Calculated properties

When zinc indium bismuth selenide (Zn3InBiSe6) (space group R3, No. 146) is calculated with PBEsol, the volume is 26.3 Å3/atom.
When Ta2VW3 (space group P4/mmm) is calculated with r2SCAN+SOC, the volume is 16.0 Å3/atom.
We ran PET-OMat-S (machine-learned potential) on the Sn-Co-Pd-Ni compound Sn4Co2PdNi (space group Amm2, No. 38) and found that its volume is 17.5 Å3/atom.
When orthorhombic cesium lead tribromide (+2% uniaxial strain along [001]) is calculated with MACE-MPA-0 (machine-learned potential), the volume is 41.1 Å3/atom. In the lab, unstrained CsPbBr3 (Pnma) shows a volume of 39.83 Å³/atom (diffraction).
When calcium ruthenium oxide (Ca4RuO6) (space group R-3c, No. 167) (-2.4% uniaxial strain along [0001]) is calculated with PBEsol, the volume is 12.4 Å3/atom.
We ran PET-OMAD-S (machine-learned potential) on As3B6InN4 (space group Imm2, No. 44) (-0.8% biaxial strain in the (010) plane) and found that its volume is 10.0 Å3/atom.
We ran r2SCAN on the Lu-Zr-In-Al compound LuZrInAl (space group P4mm, No. 99) and found that its volume is 21.6 Å3/atom.
When the Nb-W-Ta-Mo compound Nb3W6Ta2Mo (space group Immm, No. 71) (at 1.5 GPa) is calculated with HISS, the volume is 16.3 Å3/atom.
We ran HSE06+D3 on C6H4S4 (space group P-1) and found that its volume is 14.9 Å3/atom. Experiment gives it a volume of 14.46 Å³/atom (100 K, diffraction).
When lanthanum copper aluminum germanide (LaCuAl4Ge2) (space group R-3m, No. 166) is calculated with r2SCAN, the volume is 19.8 Å3/atom.
When the Ti-Ta-Cu compound Ti2TaCu6 (space group P6/mmm, No. 191) (at 3 GPa) is calculated with PBEsol, the volume is 12.8 Å3/atom.
We ran r2SCAN on BiBrClO4SbSr2 (space group Pm, No. 6) (at 8 GPa) and found that its volume is 19.2 Å3/atom.